First-principles data

Within r²SCAN, CsCrSO6 [P312] (spins parallel) is found to have a mean atomic volume of 15 A^3/atom.
MgTa2S4 [Imm2] (at 16 GPa) was studied in r²SCAN, where its mean atomic volume equals 16 A^3/atom.
Ta2TiMo9 [Immm] was studied in SevenNet-l3i5 (machine-learned potential), where its mean atomic volume equals 16 A^3/atom.
Ba3Sr3Ir3Al2Ga [Cm] (-1.6% uniaxial strain along [010]) was studied in HSEsol, where its mean atomic volume equals 34 A^3/atom.
SRO [P6_3mc] (at 15 GPa) was studied in r²SCAN, where its mean atomic volume equals 12 A^3/atom. Experiment gives SrRuO3 (Pnma) at ambient pressure a volume of 12.08 Å³/atom (diffraction).
Within PET-OMAD-S+D3(BJ) (machine-learned potential), C22H24S2 [P-1] is found to have a mean atomic volume of 9 A^3/atom. Measurements on it find a volume of 9.79 Å³/atom (300 K, diffraction).
Within r2SCAN+D3(BJ), Ba2Ag2ZnO2Se2 [I4/mmm] is found to have a mean atomic volume of 20 A^3/atom.
Cd4ZnSTe4 [R3m] was studied in r²SCAN, where its mean atomic volume equals 32 A^3/atom.